Calculated properties

Q: What does r²SCAN give for LiLuScTaO6 in Pm?
A: The bulk elastic modulus is 149 GPa.

Task: estimate the r²SCAN result for tetragonal Co2PtCu2 in P4/mmm.
Answer: bulk elastic modulus 199 GPa

Q: What does r²SCAN give for cubic Pt4Ga7 in Fd-3m?
A: The bulk elastic modulus is 120 GPa.

Task: estimate the r²SCAN result for tetragonal Ba5Fe8Ru2As10 in I4/m.
Answer: bulk elastic modulus 65 GPa

Measurements on MnFe2O4 (spinel, Fd-3m) find a bulk modulus of 185 GPa.
Task: estimate the r²SCAN+U result for orthorhombic MnFe2O4 in Cmcm.
Answer: bulk elastic modulus 192 GPa

Task: estimate the r²SCAN+rVV10 result for rhombohedral Zr3TaS8 in R-3m.
Answer: bulk elastic modulus 40 GPa

Q: What does r²SCAN give for TaNi9Ga2 in P4/mmm?
A: The bulk elastic modulus is 216 GPa.

Measurements on CrSiTe3 (R-3) find a bulk modulus of 37 GPa.
Task: estimate the r²SCAN+rVV10 result for rhombohedral CrSiTe3 in R-3.
Answer: bulk elastic modulus 31 GPa